Calculated properties

Compound & Space group & Case & Functional & Largest spin moment on one atom [μB] & Energy relative to the ferromagnetic start [meV per Mn atom] & experimental value \\
\hline
MnBaO$_3$ & P6$_3$mc, No. 186 & AFM stacking of FM (10$\bar{1}$0) layers & DFT-PBEsol & 2.680 & -5.14 & MnBaO3 (P63/mmc): ordered moment 1.31 μB (for Mn, 1.7 K, neutron powder diffraction) \\